According to r²SCAN+rVV10, intermetallic Sr5In4Bi5 in P4nc has a mean atomic volume of 33.2 Å^3/atom.
According to r2SCAN, SrMg2Sn2O7 (strontium magnesium tin oxide) in I4/mmm has a mean atomic volume of 12.1 Å^3/atom.
According to r2SCAN, intermetallic NiRuIn2 in P4/mmm has a mean atomic volume of 15.8 Å^3/atom.
According to r2SCAN, YAuSi2 (yttrium gold silicide) in P2_1/m has a mean atomic volume of 18.9 Å^3/atom.
According to r²SCAN+rVV10, C15H13NO3 in P-1 has a mean atomic volume of 8.9 Å^3/atom.
According to r2SCAN, Sc2InSe (scandium indium selenide) in R3m has a mean atomic volume of 22.6 Å^3/atom.
According to r2SCAN, intermetallic MgW2Ir3 in P4/mmm has a mean atomic volume of 14.9 Å^3/atom.
At the r²SCAN+rVV10 level, C4H6N8O8 in P2_1 shows a mean atomic volume of 9.3 Å^3/atom. When C4H6N8O8 (P21) is measured, the volume is 10.09 Å³/atom (294 K, diffraction).
According to r2SCAN, intermetallic CaZnSn in Pnma has a mean atomic volume of 23.8 Å^3/atom. Measurements on CaZnSn (P63mc) find a volume of 23.86 Å³/atom (diffraction).
According to r2SCAN, NaLiZnS2 in P3m1 has a mean atomic volume of 18.2 Å^3/atom.
According to r2SCAN, intermetallic La3Pt8Ga in R3m has a mean atomic volume of 19.7 Å^3/atom.
According to r2SCAN, HfPSe in Immm has a mean atomic volume of 18.9 Å^3/atom.